Computed values

PBEsol predicts that HP-LaPtSn has a density of 10.83 g cm⁻³, a mean NN distance of 2.929 angstrom, a unit cell dimension a of 7.592 angstrom, a unit-cell parameter c of 4.173 angstrom and a mean Pt-site bond distance (CN = 9) of 2.996 angstrom. In experiments on it, a = 7.626, c = 4.186 Å (Guinier X-ray powder diffraction).
PBEsol predicts that orthorhombic In₃AlP₃As in Aem2 (-0.5% [010] uniaxial strain) has a maximum distance from In to its first-shell neighbors of 2.621 angstrom and a mean ε_trans of 0.139 %.
PBE predicts that AlIn2GaO6 in R3 (on the lattice of ScIn2GaO6) has a mean NN distance of 2.001 angstrom and a mean Al-site bond distance (CN = 6) of 2.030 angstrom.
PBEsol predicts that orthorhombic La₂IrAuSi₂ in Imm2 (-3% [100] uniaxial strain) has a V/N of 21.7 Å³ per atom.